Calculated properties

- LiCoF4 (lithium cobalt fluoride) (P21/c, No. 14): DFT-PBE (remark: not the ground state) cell volume per atom 11.3 Å³ per atom; vs observed: volume = 10.61 Å³/atom (diffraction)
- fcc Rh: LAK cell volume per atom 14.5 Å³ per atom; vs observed: volume = 13.75 Å³/atom (diffraction)
- Pd3Ru3GeSi2 (P-6): MACE-MPA-0 (machine-learned potential) cell volume per atom 14.2 Å³ per atom
- intermetallic SnIn2 (Fm-3m, No. 225): DFT (r2SCAN) cell volume per atom 30.7 Å³ per atom
- Ti7NbC4 (titanium niobium carbide) (R3m, No. 160), -2.4% biaxial strain in the (10-10) plane: PET-MAD-S 1.6 (machine-learned potential) cell volume per atom 13.0 Å³ per atom
- Y2PF3 (Cmmm, No. 65), at 6 GPa: PET-MAD-S 1.6 (machine-learned potential) cell volume per atom 22.0 Å³ per atom
- MgZn6O7 (magnesium zinc oxide) (C2/m, No. 12): DFT (LDA) cell volume per atom 9.2 Å³ per atom
- Ga6PAs5 (P3m1, No. 156): DFT-PBE cell volume per atom 23.2 Å³ per atom
- NbO2 (I41/amd), -1.5% biaxial strain in the (110) plane: PET-OMAD-S (machine-learned potential) cell volume per atom 11.5 Å³ per atom; vs observed: unstrained NbO2 (I41/a): volume = 11.71 Å³/atom (diffraction)
- ZrRuPtSi2 (I-4m2): DFT-PBEsol cell volume per atom 15.3 Å³ per atom
- NbTaSrLi2O7 (Cmmm, No. 65): SevenNet-l3i5 (machine-learned potential) cell volume per atom 12.3 Å³ per atom
- ordered Mg0.8Zn0.2O (R-3m, No. 166), -0.5% uniaxial strain along [0001]: DFT-PBEsol cell volume per atom 9.4 Å³ per atom